Calculated properties

Formula & Symmetry & Case & Method & Remark & Result & experiment \\
\hline
ZrInTe & I4/mmm & (100) surface, 4.0 Å film & DFT-PBEsol & - & calculated band gap 0.00 eV & - \\
BaBePH & #156 & - & rVV10+SOC & - & lowest optical phonon at the zone centre (negative if imaginary) 164.6 cm⁻¹ & - \\
Ir2Cu3 & R-3m & - & DFT-PBEsol & - & elastic constant C33 373.5 GPa; elastic constant C44 84.88 GPa; Poisson's ratio (Hill average) 0.296; longitudinal speed of sound in a polycrystal 5.072 km/s; transverse speed of sound in a polycrystal 2.728 km/s; elastic Debye temperature 388.5 K & - \\
BaAg$_2$TiF$_8$ & #10 & vanadium replacing titanium, 1 in 4 & DFT-PBEsol & - & net spin moment of the cell 1 μB; largest spin moment on one atom 0.818 μB & - \\
PtPd3Bi8 & R-3 & Cd substituting for Bi (next to 1 Bi and 3 Pd), 1 in 16 & r2SCAN+SOC & - & density of states within about 0.4 eV of the Fermi level 0.459 states/eV per atom & - \\
FeTlNa$_{2}$O$_{4}$ & P2/m, monoclinic & Al substitutional on Tl (AlTl), sublattice concentration 1/4 & r2SCAN0 & - & calculated widest gap near the Fermi level 4.160 eV; calculated gap between filled and empty levels 4.160 eV; net spin moment of the cell 0.000 μB; largest spin moment on one atom 4.249 μB & - \\
ScMnNi$_3$Cu$_3$ & #146 & - & DFT-PBEsol & - & density of states within about 0.4 eV of the Fermi level 0.636 states/eV per atom; spin polarisation near the Fermi level -0.89 %; largest spin moment on one atom 3.439 μB; energy of mixing from Sc2Ni3Cu3 and Mn2Ni3Cu3 in the R32 structure 12.45 meV/atom & - \\
PdAu$_3$Cu$_2$In$_3$ & #189 & neutral copper self-interstitial, 27-atom cell, from the pure elements & N12 & doubtful: it includes the strain energy of another functional's geometry & formation energy 0.40 eV & - \\
Hf5Si4 & P41212 & As substituting for Si (site 1 of 2), 1 in 16 & PET-OMat-S (machine-learned potential) & - & substitution energy -0.08 eV & - \\
CsSn$_2$Br$_5$ & #140 & - & vdW-DF-cx & - & volume 33.3 Å³ per atom & volume = 34.36 Å³/atom (diffraction) \\
BaMgS$_2$O$_8$ & #148 & - & DFT (LDA) & - & calculated band gap 6.12 eV & - \\
ScTiSi & #129 & tantalum replacing titanium, 1 in 8 & LDA (VWN) & - & density of states within about 0.4 eV of the Fermi level 0.910 states/eV per atom & - \\
Ag$_2$SiS$_3$ (100) & #36 & 11.4 Å film & DFT-r2SCAN & - & surface energy 0.16 J/m² & - \\
Cd$_3$Zn$_3$S$_2$Se$_4$ & #6 & bromine replacing sulfur (next to 2 Cd and 2 Zn), 1 in 4 & DFT-HSE06 & - & calculated widest gap near the Fermi level 1.513 eV; calculated gap between filled and empty levels 0.000 eV & - \\
SbAs$_2$Se$_6$ (110) & #15 & 15.8 Å film & HSEsol & doubtful: it includes the strain energy of another functional's geometry & surface energy 0.08 J/m² & - \\
Hf4Zr3ScAl12 & P1 & - & vdW-DF3-opt2 & doubtful: it includes the strain energy of another functional's geometry & energy of mixing from HfZrAl3 and HfScAl3 in the C2 structure 3.383 meV/atom & - \\
Ca$_2$PtAuN & #123 & neutral nitrogen-site vacancy, 30-atom cell & r2SCAN+SOC & - & density of states within about 0.4 eV of the Fermi level 0.397 states/eV per atom & - \\
FeCo$_4$Ni$_2$ (11$\bar{2}$0) & #160 & 6.1 Å film & DFT-PBEsol & - & magnetic moment 1.58 μB per atom & - \\
LiH2N & C2/c & sheet, 2 layers & DFT (LDA) & - & ionization energy 4.50 eV & - \\
Cu$_6$BiO$_8$ & #225 & neutral bismuth self-interstitial, 30-atom cell, from the pure elements & DFT (LDA) & doubtful: it includes the strain energy of another functional's geometry & formation energy 0.79 eV & - \\
Y$_2$ZnGa$_3$ & #156 & neutral gallium-site vacancy (site 1 of 3), 24-atom cell & r2SCAN+D3(BJ) & - & density of states within about 0.4 eV of the Fermi level 0.434 states/eV per atom & - \\
MgLa$_2$MnO$_6$ & #148 & lithium replacing magnesium, 1 in 4 & DFT-PBEsol & - & net spin moment of the cell 11 μB; largest spin moment on one atom 2.352 μB & - \\
Ba$_5$Ca & #123 & - & DFT-HSE06 & doubtful: it includes the strain energy of another functional's geometry & formation energy 0.01 eV per atom & - \\
strontium orthostannate (Sr$_2$SnO$_4$) & #64 & (110) surface plane, 10.4 Å film & DFT-r2SCAN & - & ionization energy 5.29 eV & - \\